Calculated properties

1. ordered Ga₀.₅Al₀.₅N (space group #26), (010) facet, 10.9 Å thick: PBE0@PBE computed VBM–CBM gap 4.3 eV
2. Se₂S (space group #5): MACE-MPA-0+D3(BJ) (machine-learned potential) (remark: doubtful: it relaxed to a cell whose proportions differ from the given one's by over 8%) enthalpy of mixing ΔH_mix with respect to pure P3121 selenium and P3121 sulfur 29.54 meV per atom
3. Ti (space group P6/mmm), (0001) surface, 10.4 Å film: PBE workfunction 3.6 eV [observed: Ti (hcp, P63/mmc): work function 4.45 eV ((0001) face)]
4. Sb2SeTe2 (space group Pm), (010) surface, 10.5 Å film: HSE06 electron affinity χ 4.6 eV
5. Cr23C6-type Co₂₃B₆: PBEsol density of states within about 0.4 eV of the Fermi energy 1.090 states/eV per atom, spin polarization ratio near the Fermi energy -52.79 %, largest local magnetic moment (spin contribution) 1.898 μB
6. Pb₂RbAsBr₂ (space group #187), (112̄0) facet, 6.4 Å thick: r2SCAN ionization energy 4.6 eV
7. alpha-Sn, (111) facet, 15.1 Å layer with hydrogen surface passivation: PBE+D3(BJ) (remark: doubtful) density of states within about 0.2 eV of the Fermi energy 0.022 states/eV per atom
8. ordered W₀.₇₅Mo₀.₂₅S₂ (space group #25), Sb incorporated on the S sublattice (SbS) (site 1 of 4), substitution level 1/16: PBE+rVV10L (remark: doubtful: it includes the strain energy of another functional's geometry) ΔE_sub 2.7 eV
9. α-Ga2O3 (space group R-3c), (0001) surface, 4.5 Å film: HSE06@PBE computed VBM–CBM gap 4.1 eV [observed: bulk Ga2O3 (α, corundum, R-3c): band gap 5.1 eV]
10. Mg8TeS3Se4 (space group R-3m): PET-OMAD-S (machine-learned potential) elastic stiffness c44 43.18 GPa, highest Γ-point phonon frequency of the simulation cell 365.4 1/cm, alloy formation enthalpy from the R3̄m parent compounds Mg₂SSe and Mg₂TeSe 29.63 meV per atom, Poisson's ratio from the Hill-averaged bulk and shear moduli 0.231, polycrystalline longitudinal sound velocity 5.598 km s⁻¹, transverse sound velocity vt of the polycrystalline aggregate 3.310 km s⁻¹
11. Al3GaN4 (space group Pm-3m), Zn substituting for Ga, 1 in 4: PBE (remark: doubtful: it includes the strain energy of another functional's geometry) ΔE_sub 1.6 eV
12. Na2Li2TeSe (space group R3m), neutral Se vacancy, 24-atom cell, from the pure elements: PBEsol energy of formation 3.7 eV
13. ZrTaC₂ (zirconium tantalum carbide) (space group #166): PBEsol a-axis lattice constant 3.210 Å, length of lattice vector c 15.82 Å, ρ 10.45 g/cc, average distance from each atom to its closest neighbor 2.254 Å, shortest interatomic distance 2.234 Å
14. SiGe7 (space group Cm), neutral Ge vacancy (site 6 of 7), 32-atom cell: PBE density of states within about 0.4 eV of the Fermi energy 0.153 states/eV per atom
15. ordered Hf₀.₅Ti₀.₅N (space group #59), (010) facet, 4.4 Å thick: PBE density of states within about 0.2 eV of the Fermi energy 0.450 states/eV per atom
16. alpha-GaAgO₂, (112̄0) facet, 9.0 Å thick: HSE06@PBE computed VBM–CBM gap 1.9 eV [observed: bulk GaAgO2 (3-layer polytype, R-3m): band gap 2.5 eV (powder, diffuse reflectance)]